{"compound": "STAS (Sr3Al3Si2TaO14)", "system": "lattice parameters set to Sr3Ga3Si2TaO14 values", "method": "SevenNet-l3i5+D3(BJ) (machine-learned potential)", "bulk elastic modulus [GPa]": 88}
{"compound": "MgZn3O4", "space_group": "P-43m", "system": "+3% uniaxial strain along [001], other dimensions held", "observed": "MgZn3O4 (alloy, P63mc): band gap 3.83 eV (film, optical absorption)", "method": "DFT-PBE", "theoretical energy gap [eV]": 1.2}
{"compound": "Rb2PtSi2", "space_group": "P-3m1", "method": "DFT-r2SCAN", "mass density [g/cm³]": 3.439, "average nearest-neighbor distance [angstrom]": 2.712, "a-axis lattice constant [angstrom]": 5.968, "c-axis length [angstrom]": 6.607, "mean first-shell distance at the Si site [angstrom]": 2.103}
{"compound": "CsCl-type CsBr", "space_group": "Pm-3m", "system": "at 3 GPa", "method": "DFT-r2SCAN", "V/N [Å^3/atom]": 35}